First-principles data

CoNi in Pm-3m | PBEsol (remark: without LO-TO splitting) | maximum zone-center phonon frequency (no LO-TO splitting) 250 cm^-1
Hg$_3$Pt$_2$Sr in P6/mmm, +3.38% shear strain between [0001] and [11-20] | HSE06 (remark: without LO-TO splitting) | maximum zone-center phonon frequency (no LO-TO splitting) 165 cm^-1
Hg$_3$S$_3$TeZn in R3m | HSE06 (remark: without LO-TO splitting) | maximum zone-center phonon frequency (no LO-TO splitting) 274 cm^-1
AlInPSb in R3m, +2.4% uniaxial strain along [1-100], other dimensions held | PBEsol (remark: doubtful: differences from other cells or methods may come from unequal k-meshes, smearings or other settings; without LO-TO splitting) | maximum zone-center phonon frequency (no LO-TO splitting) 411 cm^-1
ZnSe (zinc selenide) in P3m1, on the lattice of ZnS | CHGNet 0.3.0+D3(BJ) (machine-learned potential) (remark: without LO-TO splitting) | maximum zone-center phonon frequency (no LO-TO splitting) 273 cm^-1; vs experiment: unstrained ZnSe (zinc blende, F-43m): highest zone-centre phonon 205 cm⁻¹ (powder, 300 K, Raman scattering)
Na2LaInTe4 in P2/m | MACE-MPA-0 (machine-learned potential) (remark: without LO-TO splitting) | maximum zone-center phonon frequency (no LO-TO splitting) 137 cm^-1
TaNbC2 in P-6 | PBEsol (remark: without LO-TO splitting) | maximum zone-center phonon frequency (no LO-TO splitting) 785 cm^-1
zircon-type hafnium silicate, +1.5% uniaxial strain along [001] | PBEsol+SOC (remark: without LO-TO splitting) | maximum zone-center phonon frequency (no LO-TO splitting) 993 cm^-1; vs experiment: unstrained HfSiO4 (I41/amd): highest zone-centre phonon 1018 cm⁻¹ (Raman spectroscopy)
MoVW$_2$ in Fm-3m | HSE06 (remark: without LO-TO splitting) | maximum zone-center phonon frequency (no LO-TO splitting) 304 cm^-1
Ag$_2$HfTi in P4mm | r2SCAN (remark: without LO-TO splitting) | maximum zone-center phonon frequency (no LO-TO splitting) 248 cm^-1
Cd$_3$MgSeTe$_3$ in P3m1, -1.5% uniaxial strain along [11-20] | PBEsol (remark: without LO-TO splitting) | maximum zone-center phonon frequency (no LO-TO splitting) 265 cm^-1
Ba$_2$Ga$_4$InMgZn$_2$ in C222, -1.5% biaxial strain in the (001) plane, other dimensions held | r2SCAN (remark: without LO-TO splitting) | maximum zone-center phonon frequency (no LO-TO splitting) 251 cm^-1
AuCu$_2$Pd in R3m | r2SCAN (remark: without LO-TO splitting) | maximum zone-center phonon frequency (no LO-TO splitting) 247 cm^-1
Mo$_4$TaW$_3$ in Pmmm | PET-OMat-S (machine-learned potential) (remark: without LO-TO splitting) | maximum zone-center phonon frequency (no LO-TO splitting) 256 cm^-1
AgAu$_4$Zr in C2/m | PBEsol (remark: without LO-TO splitting) | maximum zone-center phonon frequency (no LO-TO splitting) 184 cm^-1
CaK$_2$MgP$_2$ in P-4m2 | r2SCAN (remark: without LO-TO splitting) | maximum zone-center phonon frequency (no LO-TO splitting) 311 cm^-1
berndtite (tin disulfide) in P-3m1, +1.5% shear strain between [1-100] and [0001] | r2SCAN+D3(BJ) (remark: without LO-TO splitting) | maximum zone-center phonon frequency (no LO-TO splitting) 345 cm^-1; vs experiment: unstrained SnS2 (P-3m1): highest zone-centre phonon 339 cm⁻¹ (single crystal, room-temperature far-infrared reflectivity)
FrLuS2 in P63/mmc, on the lattice of FrLuSe2 | r2SCAN (remark: without LO-TO splitting) | maximum zone-center phonon frequency (no LO-TO splitting) 256 cm^-1
CsH$_2$KPd in I4mm | PBEsol (remark: without LO-TO splitting) | maximum zone-center phonon frequency (no LO-TO splitting) 1711 cm^-1
Al$_4$S$_3$Se$_3$ in Cm, -1% uniaxial strain along [001] | PET-OMAD-S+D3(BJ) (machine-learned potential) (remark: without LO-TO splitting) | maximum zone-center phonon frequency (no LO-TO splitting) 501 cm^-1
BrOSr in C2/m | HSE06+D3 (remark: without LO-TO splitting) | maximum zone-center phonon frequency (no LO-TO splitting) 921 cm^-1
Pb$_2$Sb$_2$O$_7$ (lead antimonate) in C2/m | SOGGA (remark: without LO-TO splitting) | maximum zone-center phonon frequency (no LO-TO splitting) 791 cm^-1
As$_2$CsH$_4$Rb in Pm | r2SCAN (remark: without LO-TO splitting) | maximum zone-center phonon frequency (no LO-TO splitting) 2120 cm^-1
MoNb$_3$O$_6$ in R3 | PET-OMat-S (machine-learned potential) (remark: without LO-TO splitting) | maximum zone-center phonon frequency (no LO-TO splitting) 573 cm^-1